According to r2SCAN+rVV10, tetragonal CsLi2Ca2Br7 in I4/mmm, No. 139 has an electron occupation of the 5p subshell per cesium atom of 6.0, a cesium 5p band centre (filled states only, valence band top at zero) of -6.65 eV, an electron occupation of the 4p subshell per bromine atom of 5.7 and a bromine 4p band centre (filled states only, valence band top at zero) of -1.22 eV.

According to r2SCAN + SOC, SrTeSe3 in Pnma has an energy separation of the spin-split valence bands of 0.00 meV, a spin-splitting parameter α of the valence band of 0.00 eV Å, a magnitude of the conduction-band spin splitting of 0.00 meV and a conduction-band spin-splitting constant α of 0.00 eV Å.

According to DFT (r2SCAN), tetragonal Fe3Pd in P4/mmm, No. 123 has a magnetic moment of 2.28 μ_B/atom.

At the r2SCAN+rVV10 level, triclinic Mn(O2)F4 in P-1, No. 2 shows an electron occupation of the 3d subshell per manganese atom of 4.7, a Mn 3d-band center vs. EF (occupied states) of -4.29 eV, an electron occupation of the 2p subshell per oxygen atom of 3.6, an O 2p-band center vs. EF (occupied states) of -5.78 eV, an electron occupation of the 2p subshell per fluorine atom of 5.5 and a F 2p-band center vs. EF (occupied states) of -4.17 eV.

At the DFT (r2SCAN) level, cubic EuHg in Pm-3m, No. 221 shows an incompressibility of 42 GPa.

According to DFT (r2SCAN), B2 ScIr in Pm-3m, No. 221 has a plasma frequency of 3.57 eV, a Fermi velocity vF (rms) of 6.76 ×10⁵ m/s and a ρ0 × λ of 29.4 ×10⁻¹⁶ Ω m².

At the r2SCAN+rVV10 level, Ba3As2S7 in C2/c shows an average Bader charge of Ba of 1.50 e, an average Bader charge of As of 0.82 e and an average Bader charge of S of -0.88 e.

According to DFT (r2SCAN), tetragonal TaNb2Mo in I4/mmm, No. 139 has an ε2^inter(3 eV) of 20 and an ε2^inter(5 eV) of 20.

At the DFT (r2SCAN) level, Y3MgRhIr2Zn2 in Amm2 shows an ε2^inter(3 eV) of 14 and an ε2^inter(5 eV) of 7.1.

According to DFT (r2SCAN), hexagonal ordered W0.5Mo0.5CoP2 in P-6m2, No. 187 has an ε′(633 nm) of 4.9 and an imaginary part of the relative permittivity at 633 nm of 20.

At the hybrid DFT (HSE06) level, monoclinic Mg2C3 in C2/m, No. 12 shows a computed band gap of 2.30 eV.

At the r2SCAN+rVV10 level, monoclinic GdTbCl6 in C2, No. 5 shows an E_form of -2.65 eV per atom.

According to r2SCAN+U, monoclinic CaFe3O(PO4)3 in P2_1/m, No. 11 has a computed volume deformation potential of the minimum direct band gap of -3.29 eV, a d(log moment)/d(log volume) of 0.05 and a bulk modulus B of 99.3 GPa.

At the DFT (r2SCAN) level, tetragonal TaRuRhGe in I-4m2, No. 119 shows an ε′(633 nm) of 16 and an imaginary part of the relative permittivity at 633 nm of 25.

At the DFT (r2SCAN) level, rhombohedral La8Rh3IrAu4 in R-3m, No. 166 shows a La 5d projected DOS at the Fermi level (states/eV per La atom) of 0.54, a La 4f projected DOS at the Fermi level (states/eV per La atom) of 0.060, a Rh 4d projected DOS at the Fermi level (states/eV per Rh atom) of 0.078, an Ir 5d projected DOS at the Fermi level (states/eV per Ir atom) of 0.080 and an Au 5d projected DOS at the Fermi level (states/eV per Au atom) of 0.029.

According to r2SCAN+U, CaMoSiO5 in C2/c has an average on-site plus induced spin moment μs per Mo of 2 Bohr magnetons.

At the DFT (r2SCAN) level, rhombohedral TlInO3 in R-3, No. 148 shows an energy above the convex hull of 25 meV per atom, an energy of cohesion of 3.89 eV per atom, a crystal density of 9.00 g cm⁻³ and a formation energy E_f calculated with spin–orbit coupling (SOC) of -1.271 eV per atom.

According to r2SCAN+rVV10, monoclinic Y6BiAs2Se3 in C2/m, No. 12 has an unscreened Drude plasma energy of 3.68 eV, a lowest of the three principal unscreened plasma energies of 3.00 eV, an energy of the lowest plasmon mode of 1.54 eV, a transparency window width above the plasmon energy of 0.00 eV, a solar absorptance αs (opaque) of 57 % and a T_lum (film thickness 10 nm) of 64 %.

According to DFT (r2SCAN), tetragonal Fe2RhPt in P4/mmm, No. 123 has an interband ε2 averaged over 800–2500 nm of 39.

According to DFT (r2SCAN), hexagonal TiRhGa in P-62m, No. 189 has an electron occupation of the 4p subshell per gallium atom of 2.4 and a Ga 4p-band center vs. EF (occupied states) of -3.23 eV.

At the r2SCAN+U level, rhombohedral Ce6PaO12 in R-3, No. 148 shows a volume of 16.0 A^3/atom.

According to DFT (r2SCAN), Ca6Fe2Sn7 in C2/m has a magnetic moment of 0.00 μ_B/atom.

As measured, C10H6N4O4 (P21/c) has a volume of 10.96 Å³/atom (295 K, diffraction). According to r2SCAN+rVV10, monoclinic C10H6N4O4 in P2_1/c, No. 14 has a volume of 10.1 A^3/atom.

According to DFT (r2SCAN), monoclinic Cs2YbP2O7 in Cm, No. 8 has a shortest P–O bond length of 1.51 Å, a shortest Yb–O bond length of 2.35 Å and a shortest Cs–O bond length of 3.05 Å.

At the DFT (r2SCAN) level, rhombohedral Ca2Ni6BP in R-3m, No. 166 shows an average Bader charge of Ca of 1.36 e, an average Bader charge of Ni of -0.24 e, an average Bader charge of B of -0.47 e and an average Bader charge of P of -0.78 e.

According to r2SCAN shifted to the HSE06 gap, trigonal RaFeIO6 in P312, No. 149 has a direct-transition absorption onset at α = 1 × 10⁴ cm⁻¹ of 3.41 eV, a computed absorption onset energy minus bandgap of 0.17 eV, a direct-transition absorption onset at α = 10 × 10⁴ cm⁻¹ of 5.00 eV, a direct optical absorption coefficient α at λ = 589 nm of 0.00 per μm and an ideal solar conversion efficiency of a 0.5 micron thick PV cell without phonon-assisted absorption of 1.2 %.

According to r2SCAN+rVV10, orthorhombic C12H8N4O in Fdd2, No. 43 has a shear modulus of 3.5 GPa, a Young modulus of 9.6 GPa, a Poisson's ratio of 0.37, a crystal density of 1.43 g cm⁻³, a bulk modulus B of 12.3 GPa and a Ranganathan–Ostoja-Starzewski anisotropy index of 0.93.

According to DFT (r2SCAN), tetragonal PdAl5 in I4/mcm, No. 140 has an electron occupation of the 4d subshell per palladium atom of 9.3, a Pd 4d-band center vs. EF (occupied states) of -5.06 eV, an electron occupation of the 3p subshell per aluminum atom of 2.1 and an Al 3p-band center vs. EF (occupied states) of -4.03 eV.

At the r2SCAN+rVV10 level, Ba2PtSb2 in C2/m shows a Ba 5d projected DOS at the Fermi level (states/eV per Ba atom) of 0.21, a Pt 5d projected DOS at the Fermi level (states/eV per Pt atom) of 0.42, a Sb 5s projected DOS at the Fermi level (states/eV per Sb atom) of 0.014 and a Sb 5p projected DOS at the Fermi level (states/eV per Sb atom) of 0.47.

According to DFT (r2SCAN), tetragonal NiPd6In in P4/mmm, No. 123 has a volume magnetization μ0M of 0.18 T and a spin polarization ratio at the Fermi level of -39 %.

According to DFT (r2SCAN), orthorhombic Zr3Fe4Sn4 in Pnma, No. 62 has a shortest Fe–Sn bond length of 2.54 Å, a closest Fe–Fe contact distance of 2.64 Å and a shortest Zr–Sn bond length of 2.93 Å.

At the DFT (r2SCAN) level, rhombohedral Ba2Au6ZnGa in R-3m, No. 166 shows an electron occupation of the 5p subshell per barium atom of 6.0, a Ba 5p-band center vs. EF (occupied states) of -14.21 eV, an electron occupation of the 5d subshell per gold atom of 9.8, an Au 5d-band center vs. EF (occupied states) of -4.61 eV, an electron occupation of the 3d subshell per zinc atom of 10 and a Zn 3d-band center vs. EF (occupied states) of -7.59 eV.